Simulation summary

MgI2O6 in P3, (0001) in-plane biaxial strain of -0.8% / PET-OMAD-S+D3(BJ) (machine-learned potential) (remark: doubtful: it relaxed to a cell whose proportions differ from the given one's by over 8%) / E_strained − E_unstrained: 0.613 meV atom⁻¹ / average in-plane stress (σxx + σyy)/2 (tensile > 0): -0.959 GPa
zinc-blende GaAs in F-43m / GGA-PBE / V/N: 23.7 Å³ per atom [observed: volume 22.59 Å³/atom (diffraction)]